Computed values

Q: What does r2SCAN+U give for BaV4O9 in P2/c?
A: The density is 4.79 g cm⁻³ and the formation energy ΔEcp relative to the most competing phases is 7 meV/atom.

Task: estimate the r2SCAN meta-GGA result for the (10-17) surface of Pt3GaB in R32 (remark: perhaps lowered by a distortion).
Answer: γ_surf 1.31 J/m^2

Task: estimate the r2SCAN+rVV10 result for the (110) surface of Sr12Al14O33 in I-4 (remark: perhaps lowered by a distortion).
Answer: γ_surf 1.22 J/m^2

Q: What does Boltzmann equation in PET-MAD, on a structure that the potential relaxed and DFT didn't give for cubic Y2O3 in Ia-3, #206 (temperature: 300, grain: 20)?
A: The MLIP-BTE average phonon linewidth normalized by frequency at room temperature is 1.38 %, the coherence fraction κC/κL at room temperature (MLIP, BTE) is 8.55 % and the 4ph share of the total scattering rate of heat-carrying phonons at room temperature (phonon BTE with an ML potential) is 2.0 %.

Q: What does r2SCANh give for zircon-type VScO4 in I4_1/amd, #141?
A: The V/N is 11.6 Å3/atom.
In the lab, it shows a volume of 11.72 Å³/atom (diffraction).

Q: What does r2SCAN meta-GGA give for L12 Cu3Al in Pm-3m?
A: The heat of formation is -0.19 eV atom⁻¹.
In the lab, Cu3Al (phase not stated) shows a formation enthalpy of -16.8 kcal/mol (298 K).

Q: What does r2SCAN+rVV10 give for tetragonal AgY5Te4 in I4/m, #87?
A: The shear elastic modulus is 34 GPa and the modulus of elasticity in tension is 86 GPa.

Task: estimate the r2SCAN meta-GGA result for tetragonal Sr4As2O in I4/mmm, #139 (remark: without LO-TO splitting).
Answer: highest-frequency Γ mode without LO–TO splitting 357 cm^-1

Q: What does HSE06+D3 give for rhombohedral GeAs2Se4 in R-3m, #166?
A: The calculated band gap is 0.71 eV.

Task: estimate the a calculation of effective masses (r2SCAN on HSE06's structure, without spin-orbit coupling) result for trigonal PdK2C2 in P-3m1, #164 (remark: or more).
Answer: maximum eigenvalue of the hole effective-mass tensor 50 mₑ

Task: estimate the Boltzmann equation in r2SCAN+U result for monoclinic V2Ti3O9 in C2/c, #15.
Answer: wave-like tunneling fraction of the lattice thermal conductivity at room temperature from the Boltzmann transport equation with r2SCAN+U 14.39 % and r2SCAN+U BTE mode-averaged phonon linewidth normalized by frequency at room temperature 2.44 %

Q: What does r2SCAN+rVV10 give for rhombohedral Na2PtO6H6 in R-3, #148?
A: The heat of formation is -1.21 eV atom⁻¹.